LiCdSb (F-43m) by DFT-r2SCAN → atomic volume 25 Å^3/atom
gamma-ZrNiH3 by DFT-r2SCAN → atomic volume 8 Å^3/atom
BiMg2FeO6 (R3) by DFT-r2SCAN → atomic volume 11 Å^3/atom
Y5ScN6 (C2/m) by r²SCAN+rVV10 → atomic volume 14 Å^3/atom
CuCrZrSe4 (P4122) by DFT-r2SCAN → atomic volume 22 Å^3/atom
NaNi3O5 (Pnma) by DFT-r2SCAN → atomic volume 10 Å^3/atom
ZrAgIn2 (P4/mmm) by DFT-r2SCAN → atomic volume 21 Å^3/atom
BaCo2Al9 (P6/mmm) by DFT-r2SCAN → atomic volume 18 Å^3/atom
Mn2VGa (P4/mmm) by DFT-r2SCAN → atomic volume 14 Å^3/atom [measured: Mn2VGa (Fm-3m): volume 14.15 Å³/atom (diffraction)]
Sc5Ir19P12 (P-62m) by DFT-r2SCAN → atomic volume 15 Å^3/atom
w-AlN by DFT-HSE06 → atomic volume 10 Å^3/atom [measured: volume 10.43 Å³/atom (diffraction)]
Sc5S7 (C2/m) by DFT-r2SCAN → atomic volume 19 Å^3/atom